B2 CoAl, under uniaxial strain of +2.25% in the [110] direction, other dimensions fixed by BLYP (remark: without LO-TO splitting) => highest optical phonon frequency at Γ 295 cm^-1
β-Sn (I41/amd) by PBEsol (remark: without LO-TO splitting) => highest optical phonon frequency at Γ 133 cm^-1 [measured: highest zone-centre phonon = 132.5 cm⁻¹ (β-Sn, Γ5 mode, neutron scattering)]
LuBi2O4Cl (#123) by PBEsol (remark: without LO-TO splitting) => highest optical phonon frequency at Γ 543 cm^-1
wurtzite BP, P = 1.5 GPa by GFN1-xTB (tight binding) (remark: without LO-TO splitting) => highest optical phonon frequency at Γ 796 cm^-1 [measured: BP (zinc blende, F-43m) at ambient pressure: highest zone-centre phonon = 794 cm⁻¹ (300 K, Raman scattering)]
NbRuPtTi (P4mm) by PBEsol (remark: without LO-TO splitting) => highest optical phonon frequency at Γ 296 cm^-1
otavite (CdCO3) (R-3c), at 12 GPa by PBEsol (remark: without LO-TO splitting) => highest optical phonon frequency at Γ 1456 cm^-1 [measured: CdCO3 (R-3c) at ambient pressure: highest zone-centre phonon = 1393 cm⁻¹ (powder, Raman at ambient conditions)]
SrMg2Sb2 (#164), in the SrMg2Bi2 lattice by PBEsol (remark: without LO-TO splitting) => highest optical phonon frequency at Γ 227 cm^-1
zinc-blende SiGe (F-43m), -2.4% biaxial strain in the (001) plane by Tersoff (force field) (remark: without LO-TO splitting) => highest optical phonon frequency at Γ 468 cm^-1 [measured: Si0.5Ge0.5 (diamond-type random alloy, Fd-3m): highest zone-centre phonon = 490 cm⁻¹ (film, 300 K, Raman scattering)]
TiCoCu2 (P4mm) by EAM (force field) (remark: doubtful: it relaxed to a cell whose proportions differ from the given one's by over 8%; without LO-TO splitting) => highest optical phonon frequency at Γ 262 cm^-1
B1 ScS, P = 5 GPa by PBEsol (remark: without LO-TO splitting) => highest optical phonon frequency at Γ 353 cm^-1
BeCdZnTe3 (#156) by PBEsol (remark: without LO-TO splitting) => highest optical phonon frequency at Γ 465 cm^-1
ScPd3 (#221), in the TiPd3 lattice by PBEsol (remark: without LO-TO splitting) => highest optical phonon frequency at Γ 250 cm^-1